Simulation summary

We ran PW91 on AgTi (Pm-3m) (fixed MgAg cell) and found that its calculated energy gap is 0.0 eV.
When CuIn (P3m1) is calculated with GGA-PBEsol, the calculated energy gap is 0.0 eV.
We ran r²SCAN on Bi3Ba4 (I-43d) (+1.5% isotropic strain within the (111) plane) and found that its calculated energy gap is 0.0 eV.
We ran GLLB-SC on α-quartz-type AlPO4 (-0.8% isotropic strain within the (11-20) plane) and found that its calculated energy gap is 10.0 eV. In experiments on unstrained AlPO4 (phase not stated), the optical gap is 8.1 eV.
We ran PBE0 on CdZnS2 (P-4m2) (on the lattice of CdZnSe2) and found that its calculated energy gap is 2.9 eV.
We ran B3LYP on AlCuSiSe4 (I-4) (+1.5% isotropic strain within the (001) plane) and found that its calculated energy gap is 3.1 eV.
When TiCaLiH6 (F-43m) (fixed LiSrTiH6 cell) is calculated with r²SCAN, the calculated energy gap is 0.0 eV.
We ran GW (G₀W₀@PBE) on WSSe (P-6m2) and found that its calculated energy gap is 1.2 eV. Measurements on WSSe (P3m1) find an optical gap of 1.84 eV (film, 1 layer, photoluminescence band centre).
When ordered In0.25Ga0.75N (P6_3mc) ([1-100]–[0001] shear strain: +2.25%) is calculated with PBE0@PBE, the calculated energy gap is 2.9 eV. In the lab, In0.25Ga0.75N (alloy, P63mc) shows a band gap of 2.55 eV (film, 105 nm, 295 K, optical transmission).
We ran GW (G₀W₀@PBE) on Na2Te (Fm-3m) (+1.6% uniaxial strain along [111]) and found that its calculated energy gap is 3.3 eV.
We ran GGA-PBE on ordered AlAs0.5Sb0.5 (P3m1) (-1% strain applied along the [0001] axis) and found that its calculated energy gap is 0.3 eV.
We ran LDA on an isolated sheet of InTe (uniaxial strain εyy = +0.5%, y in-plane and ⊥ shortest lattice vector) and found that its calculated energy gap is 1.2 eV.
We ran HSE on zinc-blende InP (F-43m) and found that its calculated energy gap is 1.2 eV. Measurements on it find a band gap of 1.34 eV (zincblende, 300 K, direct).
When cubic ZrSrO3 (Pm-3m) is calculated with GGA-PBEsol, the calculated energy gap is 3.3 eV.
When AlBN2 (P-62m) is calculated with LDA, the calculated energy gap is 2.4 eV.
When ordered CdSe0.6Te0.4 (Imm2) ([100]–[001] shear strain: +1.12%) is calculated with GGA-PBE, the calculated energy gap is 0.2 eV. In experiments on CdSe0.6Te0.4 (hexagonal, P63mc), the band gap is 1.55 eV (film, optical absorption).
When Li2CdZnP2 (R3m) is calculated with GW (G₀W₀@PBE), the calculated energy gap is 1.7 eV.
We ran HSEsol on ordered Hf0.25Zr0.25Ti0.5O2 (P-4m2) and found that its calculated energy gap is 3.7 eV.
When NaAu3S2 (C2/m) (at 1.5 GPa) is calculated with r²SCAN+rVV10, the calculated energy gap is 1.1 eV.
We ran rev-vdW-DF2 on H3TeCCl3 (P2_1/c) (+1% strain applied along the [010] axis) and found that its calculated energy gap is 2.9 eV.
When In3GaP4 (P-43m) (-2.4% uniaxial strain along [110]) is calculated with PBE+D3(BJ), the calculated energy gap is 0.8 eV. Experimentally, In0.75Ga0.25P (P63mc) has a band gap of 1.6 eV (nanostructure, 10 K, photoluminescence assigned to band-to-band emission).
We ran HSE on ScLiAg2Cl6 (Fm-3m) (under 4.5 GPa) and found that its calculated energy gap is 3.1 eV.
When Mg3S2Se (P-3m1) (-2% isotropic strain within the (11-20) plane) is calculated with GW (G₀W₀@PBE), the calculated energy gap is 3.2 eV.
When TiO2 (P4_2/nmc) (fixed ZrO2 cell) is calculated with HSE, the calculated energy gap is 3.1 eV. When unstrained TiO2 (phase not stated) is measured, the band gap is 3.2 eV (pure).